Calculated properties

At the AM05 level, Sn substituting for Sc in rock-salt ScS (space group Fm-3m) (1 in 16) (remark: doubtful: it includes the strain energy of another functional's geometry) shows a ΔE_sub of 4.20 eV.
According to DFT-PBEsol, O6PbSnSr2 (space group P2_1/c) has a bulk modulus K of 132 GPa.
According to PET-OMAD-S (machine-learned potential), Rh12Sb3V (space group Im-3m) has a heat of formation of -0.30 eV atom⁻¹.
According to DFT-PBEsol, Mn incorporated on the Li sublattice (MnLi) in CsHgLiTe2 (space group I-4m2) (1 in 5) (remark: doubtful: the moment doesn't fit the electron count, so bands are partly filled on this k-mesh) has a net μ_spin per cell of 4.907 Bohr magnetons and a largest atomic spin magnetic moment of 4.245 Bohr magnetons.
According to r2SCAN+rVV10, Pb incorporated on the Ga sublattice (PbGa) (next to 3 As and 1 P) in As7Ga8P (space group I-42m) (1 in 16) (remark: doubtful) has a ΔE_sub of 2.05 eV.
According to DFT-PBEsol, alpha-Co2Si has a unit cell dimension a of 4.808 Å, a b-axis length of 3.670 Å and a cell length c of 6.972 Å. Measurements on Co2Si (Pnma) find a = 4.906, b = 3.729, c = 7.09 Å (powder, Guinier X-ray diffraction, on the paper's own axes).
At the hybrid DFT (HSE06) level, a neutral C vacancy in Y2CS (space group R-3m) (28-atom cell) shows a calculated electronic gap between occupied and empty levels of 0.000 eV.
At the hybrid DFT (HSE06) level, CoMnNi3Pt4 (space group Imm2) shows a density of states N(E) averaged over approximately E_F ± 0.4 eV of 0.404 states/eV per atom, a spin polarisation near the Fermi level of -15.42 % and a largest atomic spin magnetic moment of 4.184 Bohr magnetons.
At the hybrid DFT (HSE06) level, Ca4Mg(110) (space group I4/m) (13.6 Å film) (remark: doubtful: it includes the strain energy of another functional's geometry) shows a surface energy per unit area of 0.50 J/m^2.
At the PET-OMat-S (machine-learned potential) level, Au6Cu2TiZr3 (space group I4mm) shows a volume of 17.8 Å³ per atom.
At the hybrid DFT (HSE06) level, Pd4Ti4Zn(001) (space group I4/mmm) (5.7 Å film) shows a calculated bandgap energy of 0.00 eV.
At the r2SCAN-L level, Nb2Ta (space group Cmmm) shows a density of states N(E) averaged over approximately E_F ± 0.2 eV of 1.487 states/eV per atom.
At the DFT (r2SCAN) level, AlCaGa2 (space group Pnma) shows a heat of formation of -0.47 eV atom⁻¹.
According to r2SCAN-L, Zr substituting for Sc in Sc4Ru3In (space group P4/mmm) (1 in 16) (remark: doubtful: it includes the strain energy of another functional's geometry) has a ΔE_sub of -0.06 eV.
According to r2SCAN+SOC, the (100) surface of YPt3As (space group I4mm) (6.0 Å film) has a vacuum work function of 4.38 eV.
At the vdW-DF3-opt1 level, Zn3Sb2 (space group P-1) shows a density of states N(E) averaged over approximately E_F ± 0.4 eV of 0.079 states/eV per atom.
At the r2SCAN+rVV10 level, Sb incorporated on the Se sublattice (SbSe) in CuIn5S4Se4 (space group P-42m) (1 in 8) shows a calculated widest DOS gap near the Fermi level E_F of 0.570 eV and a calculated electronic gap between occupied and empty levels of 0.000 eV. In the lab, CuIn5S4Se4 (phase not stated) shows a band gap of 1.3 eV (film, spray-pyrolysed).
According to HSE06+D3, Ga4S3Te (space group Cm) has an average spacing between adjacent layers of 8.341 Å.
At the hybrid DFT (HSE06) level, Al8Pt7Ru (space group Pm-3m) (remark: doubtful: it includes the strain energy of another functional's geometry) shows an E_mix (ref. RuAl and PtAl, both Pm-3m) of -25.49 meV atom⁻¹.
According to DFT-PBEsol, Cd4Mn3Sc2 (space group Fmmm) (remark: doubtful: it relaxed to a cell whose proportions differ from the given one's by over 8%) has a density of states N(E) averaged over approximately E_F ± 0.4 eV of 0.952 states/eV per atom, a spin polarisation near the Fermi level of -9.75 % and a largest atomic spin magnetic moment of 2.292 Bohr magnetons.
According to hybrid DFT (HSE06), Sr incorporated on the Cs sublattice (SrCs) (5-fold site) in Cs3MnO3 (space group P1) (1 in 12) has a calculated widest DOS gap near the Fermi level E_F of 1.928 eV, a calculated electronic gap between occupied and empty levels of 0.630 eV, a net μ_spin per cell of 1 Bohr magnetons and a largest atomic spin magnetic moment of 3.350 Bohr magnetons.
At the hybrid DFT (HSE06) level, Cl incorporated on the Br sublattice (ClBr) in BrCsO3 (space group R3m) (1 in 9) shows a calculated widest DOS gap near the Fermi level E_F of 5.984 eV and a calculated electronic gap between occupied and empty levels of 5.984 eV.
According to PET-OMAD-S (machine-learned potential), Ba3Sr(001) (space group Cmcm) (6.8 Å film) has a surface energy per unit area of 0.23 J/m^2.
At the DFT-PBEsol level, AsNaS2 (space group C2/c) shows an orientationally averaged effective hole mass (harmonic average) of 1.218 mₑ, a G_VRH of 15.58 GPa, an aggregate Young's modulus Y (VRH) of 39.13 GPa, a Poisson's ratio (Hill) of 0.256 and a polycrystalline longitudinal sound velocity of 3.913 km/s.